Computed values

[DFT-PBEsol] orthorhombic AgCu2GaS4 (Pmn21), (110) facet, 9.7-Å-thick slab: computed band-gap energy = 0.0 eV
[DFT-HSE06] tetragonal ordered Ga0.2Al0.8N (I-4), (100) facet, 3.5-Å-thick slab: computed band-gap energy = 1.6 eV
[DFT-HSE06] orthorhombic Cd2OSe (Cmc21), (110) facet, 10.8-Å-thick slab (remark: doubtful: the cells may differ in a second way, such as a distortion that only some of them made, so their differences needn't come from the stated change): computed band-gap energy = 1.6 eV
[r2SCAN+rVV10] triclinic MnVSn2Se8 (P-1) (remark: not the ground state): computed band-gap energy = 0.0 eV
[HSEsol] trigonal SrAlSiH (P3m1): computed band-gap energy = 1.1 eV [measured: band gap 0.63 eV (powder, optical absorption)]
[DFT-HSE06] tetragonal TaV2Fe3 (P4/mmm), (101) facet, 10.7-Å-thick slab: computed band-gap energy = 0.0 eV
[DFT-HSE06] hexagonal Zr2Ge (P-62m): computed band-gap energy = 0.0 eV
[DFT-HSE06] monoclinic Tl2Te3 (C2/c), (010) facet, 6.5-Å-thick slab: computed band-gap energy = 1.2 eV [measured: bulk Tl2Te3 (C2/c): band gap 0.7 eV]